Simulation summary

KLi₂Sb (Pmmn) | hybrid DFT (HSE06) | enthalpy of formation: -0.66 eV/atom
β-LiAlH₄ | r2SCAN+rVV10 | theoretical density: 1.20 g/cm³ | formation energy ΔE_cp relative to the most competing phases: 35 meV per atom | cohesive energy: 2.65 eV/atom; vs experiment: LiAlH4 (P21/c): density 0.917 g/cm³ (relative density), cohesive energy 1472.7 kJ/mol (298.15 K, atomisation enthalpy at 298 K)
rynersonite (CaTa₂O₆) | DFT (r2SCAN) | m*_DOS,e: 2.02 mₑ | effective electron mass m_n* in the direction of lowest mass: 0.87 mₑ | largest principal value of the conduction-band effective mass tensor: 7.25 mₑ | energy separation to the next conduction band at the CBM: 0.15 eV | m*_DOS,h: 9.39 mₑ | effective hole mass m_h* along the direction of smallest mass: 3.51 mₑ
Li₂BeGe (P6₃/mmc) | anisotropic Eliashberg theory in PBEsol | T_c obtained by solving the anisotropic Eliashberg equations: 0.0 K
r-BN (R3m), wavelength: 1064 | crystal optics for second-harmonic generation (r2SCAN's bands, shifted to HSE06's gap) | walk-off angle along the optimal phase-matching direction at 1064 nm: 10.1 deg | birefringence (λ = 1064 nm): 0.465 | shortest wavelength generated by phase-matched frequency doubling: 228 nm; vs experiment: BN (hexagonal layered (hBN), P63/mmc): size of the birefringence 0.9 (single crystal, at 250 nm, optically negative, imaging spectroscopic ellipsometry)
Cs₂Ag₃I₇ (Pm) | r2SCAN+rVV10 with independent particles and HSE06's gap, at long wavelengths | long-wavelength birefringence in the independent-particle approximation: 0.688 | zero-frequency IPA refractive index n(0): 2.23
Li₃LaBi₂ (P3̄m1) | DFT (r2SCAN) | computed bandgap energy: 0.42 eV
PbHfO₃ (Ima2) | DFT (r2SCAN) | r2SCAN-calculated ε_inf: 5.56
SrAsH (R3m) | DFT (r2SCAN) | theoretical density: 4.05 g/cm³ | formation energy ΔE_cp relative to the most competing phases: -14 meV per atom
LiBiS2 (R-3m) | r2SCAN, of the electrons alone, at long wavelengths | optical index n: 2.943 | birefringence δ: 0.568
PbSnF₄ (P2/c) | r2SCAN+rVV10 | low-frequency dielectric constant: 27.8
Hf₂NCl₂ (P3̄m1) | r2SCAN+rVV10 | hyperbolic bandwidth: 1.24 eV | C*_ab: 10 | color coordinate L*: 74 | CIE a*: 4 | colour coordinate b*: 9 | smallest principal value of ħω_p: 0.53 eV
YbNiH₃ (Pm3̄m), wavelength: 633, thickness: 10 | r2SCAN, for the best-conducting or the mean polarisation | E_pl of the lowest plasmon mode (best-conducting or average polarization): 1.66 eV
Ag₂In (Cmcm) | DFT (r2SCAN) | shear modulus: 25.1 GPa | elastic modulus: 68.4 GPa
cristobalite-type BAsO₄ | DFT (r2SCAN) (remark: without LO-TO splitting) | highest phonon wavenumber at q = 0 (without LO–TO splitting): 980 cm^-1
CuGe₂O₃(PO₄) (R3) | hybrid DFT (HSE06) | computed minimum direct band gap: 2.76 eV